* Lu2C2N4O [C2/c], -1.5% biaxial strain in the (001) plane: mBJ computed smallest direct gap 5.044 eV
* rhombohedral PbSn₄Te₅ [R-3m]: TM (remark: doubtful: the gap is so narrow that the bands may be crossed or inverted) computed smallest direct gap 0.056 eV
* antifluorite dimagnesium germanide, (111)-plane biaxial strain: -1%: vdW-DF2 computed smallest direct gap 0.802 eV; vs expt.: unstrained Mg2Ge (antifluorite, Fm-3m): smallest direct gap 1.64 eV (E0 transition at k = 0, tentative assignment, electroreflectance)
* rhombohedral AuK₂Rb₃Sb₂ [R-3m]: DD-RSH-CAM+SOC computed smallest direct gap 1.870 eV
* rhombohedral mercury diiodide [R-3m]: MS0 computed smallest direct gap 1.377 eV; vs expt.: HgI2 (tetragonal, P42/nmc): band gap 2.13 eV (300 K, direct)
* tetragonal ordered ZnS₀.₂₅Se₀.₅Te₀.₂₅ [P-4m2]: ωB97X computed smallest direct gap 6.745 eV
* rhombohedral ordered Sr₀.₅Ca₀.₅SO₄ [R-3], -1.6% axial strain in the [0001] direction: HSE12 computed smallest direct gap 8.660 eV
* trigonal In₃SSe₂ [P3m1], P = 3 GPa: HSE06+D3 computed smallest direct gap 1.368 eV
* tetragonal ordered BaMg₀.₅Cd₀.₅As₂ [I-4m2]: HSE06 computed smallest direct gap 0.385 eV
* orthorhombic lithium tetraselenophosphate [Pmn2₁], -2.4% biaxial strain parallel to (010), zero out-of-plane strain: PBEsol computed smallest direct gap 1.855 eV
* C4H12Sn [Pnma]: rVV10 computed smallest direct gap 4.592 eV
* monoclinic C₁₂H₁₀Se₂ [P2₁/c]: rVV10 computed smallest direct gap 2.008 eV
* triclinic O₁₁Sc₂Si₄ [P-1]: HSE06+D3(BJ) computed smallest direct gap 5.997 eV
* trigonal Cl₆CsInPb [P312], (0001)-plane biaxial strain: +1.5%: HSE06 computed smallest direct gap 4.909 eV, energy relative to the unstrained cell 1.465 meV/atom, mean in-plane stress, positive in tension 0.430 GPa
* Bi2CN2O2 [P-3m1]: mTASK computed smallest direct gap 3.571 eV
* orthorhombic calcium metaborate [Cccm]: LAK computed smallest direct gap 5.884 eV
* trigonal Ba₂GeTe₃ [P-3m1], lattice parameters set to Ba₂SnTe₃ values: r2SCAN0 computed smallest direct gap 2.588 eV
* tetragonal carbon diselenide [P4₂/mnm], P = 6 GPa: SCAN+rVV10 computed smallest direct gap 1.521 eV
* orthorhombic F₅Hg₂K [Immm]: HSE06 computed smallest direct gap 3.780 eV
* triclinic C₁₈H₁₀F₃NO₆S₄ [P-1], P = 2 GPa: PBE0 computed smallest direct gap 2.400 eV
* C38H22 [P21/c]: HSE06+D3 computed smallest direct gap 2.023 eV, hole mass (harmonic mean over directions) 3.828 m_e
* CdBe2S3 [Cc]: PBEsol computed smallest direct gap 3.046 eV
* Rb2KNb3O9 [P3m1]: LDA computed smallest direct gap 2.324 eV
* orthorhombic Al₂NbO₈V [Pmma], (001)-plane biaxial strain: +2.4%: GLLB-SC computed smallest direct gap 4.825 eV
* GeAsS3 [C2/m], on the lattice of SiAsS3: GW (G0W0@PBE) computed smallest direct gap 2.384 eV, median energy of the optical transitions 4.929 eV
* tetragonal ordered AlP₀.₅As₀.₅ [P-4m2]: GLLB-SC computed smallest direct gap 2.542 eV
* trigonal CdSSe₅Zn₅ [P3m1], -0.8% axial strain in the [11-20] direction: r2SCAN0 computed smallest direct gap 3.289 eV
* orthorhombic barium copper tin sulfide [I222], P = 1 GPa: GLLB-SC computed smallest direct gap 2.516 eV; vs expt.: BaCu2SnS4 (trigonal, P31) at ambient pressure: band gap 1.96 eV
* vacancy-ordered double perovskite Br₆Rb₂Se, +2.4% axial strain in the [111] direction: DD-r2SCANH computed smallest direct gap 3.653 eV
* hexagonal elemental nitrogen [P6₃/mmc], +2% biaxial strain parallel to (0001), zero out-of-plane strain: DD-r2SCANH computed smallest direct gap 14.76 eV; vs expt.: N2 (Pa-3): optical gap 8.5 eV (film, 6 K, VUV absorption)
* sinoite (disilicon dinitride oxide), under +1.2% shear between [100] and [010]: HSE06 computed smallest direct gap 6.615 eV, hole mass (harmonic mean over directions) 2.110 m_e, energy relative to the unstrained cell 0.433 meV/atom, shear stress 0.965 GPa
* Ba2GeO2S2 [P21/m]: HSE06 computed smallest direct gap 4.046 eV